First-principles data

With PET-OMat-S (machine-learned potential), we obtain for orthorhombic B4CoFeNi2 (#25) (+4.5% shear strain between [100] and [010]) a strain energy of 7.600 meV/atom and a stress in shear of 6.880 GPa. Calculations on h-BN (P63/mmc) (+2% biaxial strain in the (0001) plane) with rev-vdW-DF2 (remark: doubtful) yield a harmonic average of the effective mass of holes over crystal directions of 1.183 m_e and a strain energy of 22.56 meV/atom. With r2SCAN meta-GGA, we obtain for monoclinic La4O9Y2 (#12) (-2.25% biaxial strain in the (100) plane) a cell volume per atom of 15 Å3/atom. Calculations on rhombohedral FeGe4Mn3 (#146) with MACE-MPA-0 (machine-learned potential) yield a cell volume per atom of 13 Å3/atom. With HSE06@PBE, we obtain for tetragonal CaHf2O6Sr (#123) a calculated minimum vertical band gap of 5.895 eV. With DFT-LDA, we obtain for zinc-blende AsB (+3.38% shear strain between [001] and [110]) a calculated minimum vertical band gap of 2.810 eV. In the lab, unstrained AsB (zinc blende, F-43m) shows a smallest direct gap of 4.12 eV (300 K, spectroscopic ellipsometry). With DFT (PBE), we obtain for cubic O6Pb2RuTa (#225) (-1% biaxial strain in the (111) plane) a density of states N(E) averaged over approximately E_F ± 0.2 eV of 0.331 states/eV per atom, a spin polarization ratio near the Fermi energy of -80.75 %, a largest atomic spin magnetic moment of 0.758 μB, a strain energy of 1.794 meV/atom and an average in-plane stress (tensile positive) of -2.082 GPa. Calculations on hexagonal As2Ba (#191) (on the lattice of BaSi2) with r2SCAN meta-GGA yield an average distance from each atom to its closest neighbor of 2.747 Å and a ⟨d_NN⟩ (As site, 3-fold coordination) of 2.375 Å. With WC, we obtain for wurtzite AlP (P63mc) an effective mass of electrons of 0.32 m_e. Calculations on hexagonal InNTiZr (#187) (-2.25% biaxial strain in the (0001) plane) with DFT (PBE) yield a strain component in the direction normal to (0001) of 1.640 %. With DFT (PBEsol), we obtain for monoclinic AsGa3P2 (#9) a formation energy per atom of -0.4 eV per atom. Calculations on monoclinic AlCl3 (#12) (-1% uniaxial strain along [010]) with PBE+D3(BJ) yield a lattice parameter a of 5.953 Å, a unit-cell edge length b of 10.17 Å, a lattice parameter c of 6.190 Å, a mass density of 2.490 g/cm3, an average distance from each atom to its closest neighbor of 2.323 Å and a shortest bond length from Cl to its first coordination sphere of 2.322 Å. When AlCl3 (C2/m) is measured, a = 5.914, b = 10.234, c = 6.148 Å (diffraction structure refinement, on the paper's own axes). When unstrained AlCl3 (C2/m) is measured, the density is 2.44 g/cm³ (288 to 298 K).